## Cr2PoTe2 (space group C2/c)
r2SCAN results
shear modulus: 26 GPa
Young's modulus: 65 GPa

## ThFeN2 (space group P4/mmm), (101)-oriented surface
r2SCAN results
surface energy: 1.52 J/m2

## thiospinel Cr2CuS4
r2SCAN results
largest atomic moment: 2.68 μB
magnetisation: 0.50 T
size of the spin polarisation at Fermi level: 61 %
lead of parallel spins over the best other order: 42 meV per magnetic atom
expt.: saturation moment per atom = 0.654 μB (normal spinel)

## InGaO (space group P63/mmc)
r2SCAN results
theoretical band gap: 0.00 eV

## alpha-NiS (space group P63/mmc)
r2SCAN results
volume: 14.0 Å³/atom
expt.: volume = 13.60 Å³/atom (diffraction)

## Pt6HfSc (space group Fm-3m)
r2SCAN results
shear modulus: 106 GPa
Young's modulus: 277 GPa

## CoRhGe (space group Pnma)
PBEsol results
net moment: 0.24 μB/atom

## A15 Ta3Ge (space group Pm-3n), nonmagnetic calculation
r2SCAN results
density: 14.99 g/cm³
cohesive energy: 7.13 eV/atom
states at Fermi level: 1.205 per eV per atom
expt.: Ta3Ge (Fe3P type, I-4): density = 14.83 g/cm³ (X-ray density, X-ray powder diffraction)

## SnNbO3 (space group P2/c)
r2SCAN+rVV10 results
energy of formation: -2.33 eV/atom

## Mn2TiZr (space group Fm-3m), (110)-oriented surface
r2SCAN results
work function: 4.02 eV

## Sr3P2Se8 (space group P1)
r2SCAN results
net moment: 0.00 μB/atom

## Ru2CoS6 (space group Pnnm)
r2SCAN+rVV10 results
largest atomic moment: 1.11 μB
magnetisation: 0.09 T
size of the spin polarisation at Fermi level: 100 %
lead of parallel spins over the best other order: 26 meV per magnetic atom

## IrMgAs2Se6 (space group P21)
r2SCAN+rVV10 results
density: 6.09 g/cm³
energy above competing phases: 128 meV/atom
cohesive energy: 3.57 eV/atom

## CuPtS2 (space group P-4m2)
r2SCAN+rVV10 results
energy of formation: -0.39 eV/atom

## ScAuO (space group P4/nmm)
r2SCAN results
net moment: 0.00 μB/atom

## Rh2MgCaO5 (space group C2/m)
r2SCAN results
energy of formation: -1.86 eV/atom

## Al2CuO4 (space group I-4)
r2SCAN+U results
shear modulus: 42 GPa
Young's modulus: 112 GPa

## monoclinic ZnSiO3 pyroxene
r2SCAN results
shear modulus: 52 GPa
Young's modulus: 130 GPa

## Nb2La2O7 (space group Fd-3m), (331)-oriented surface
r2SCAN results
surface energy: 0.90 J/m2

## Y7Si3 (space group P63mc)
r2SCAN results
remark: the magnetic order is undecided
largest atomic moment: 0.20 μB
magnetisation: 0.10 T
size of the spin polarisation at Fermi level: 4 %
lead of parallel spins over the best other order: 2.6 meV per magnetic atom

## La3Ni26 (space group P-3m1)
r2SCAN results
theoretical band gap: 0.00 eV

## SnIn2S5 (space group Cm)
r2SCAN+rVV10 results
energy of formation: -0.65 eV/atom

## In5V3Sr (space group Ibca)
r2SCAN results
density: 6.57 g/cm³
energy above competing phases: 47 meV/atom
cohesive energy: 3.30 eV/atom
states at Fermi level: 0.42 per eV per atom

## Na2CrTe2 (space group Pnnm)
r2SCAN results
net moment: 0.80 μB/atom